First-principles data

La3P2S (Immm)
functional: HSE06
bulk modulus: 81 GPa

Sc2NbZn (P4/mmm)
functional: r2SCAN
lowest optical phonon at the zone centre (negative if imaginary): 125.8 cm⁻¹

Sr3Ca3SnS8 (R-3m)
functional: rev-vdW-DF2
volume: 26.5 Å³/atom

Mg3ScS4 (Cmmm)
functional: r2SCAN
phonon-limited resistivity at 300 K: 35.6 μΩ cm

wurtzite aluminum monophosphide (P6_3mc), (0001) plane strained biaxially by +1.6%, remaining dimensions unchanged
functional: AM05
energy relative to the unstrained cell: 6.680 meV/atom
mean in-plane stress, positive in tension: 3.166 GPa

In7N3Sb4 (R3), pressurized to 4 GPa
functional: PBEsol
volume: 23.0 Å³/atom

BaAu2SnS4 (I222)
functional: PET-OMat-S (machine-learned potential)
remark: without LO-TO splitting
top optical phonon: 321 cm-1

Zr2Ti3MoC6 (P4/mmm)
functional: r2SCAN
energy of formation: -0.80 eV/atom

Ti3Zn2Ge (P4/mmm)
functional: SOGGA
volume: 14.8 Å³/atom

Li3CoNi5Ge3 (Imm2)
functional: r2SCAN
density of states within about 0.4 eV of the Fermi level: 0.551 states/eV per atom
highest zone-centre vibration of the computed cell: 482.8 cm⁻¹
energy of mixing from LiCo2Ge and LiNi2Ge in the Fm-3m structure: 1.286 meV/atom

Al3NP2 (Imm2)
functional: HSE06
volume: 16.4 Å³/atom

CsRbHOCl (P1), (001) plane strained biaxially by +1.5%, remaining dimensions unchanged
functional: r2SCAN
remark: without LO-TO splitting
top optical phonon: 3782 cm-1

CaN6 (P2_1/m)
functional: PBEsol
volume: 12.9 Å³/atom

CaAu2Ge2 (I4/mmm), using the CaPd2Ge2 cell parameters
functional: LDA
density of states within about 0.2 eV of the Fermi level: 0.259 states/eV per atom

B2 ruthenium monoaluminide (Pm-3m)
functional: mBEEF
volume: 13.0 Å³/atom
measured: volume = 13.39 Å³/atom (diffraction)

Mg2Zn3CdS2Se4 (P1), -4.5% biaxial strain in the (100) plane
functional: DD-RSH-CAM
calculated band gap: 3.38 eV